DFT-PBEsol predicts that In2GaN3 (space group No. 8) (-1% biaxial strain in the (010) plane) has a theoretical bandgap energy of 0.25 eV. PBE0@PBE predicts that zircon-type LuPO4 has a theoretical bandgap energy of 8.79 eV. Experiment gives LuPO4 (I41/amd) an optical gap of 8.6 eV (host exciton creation energy).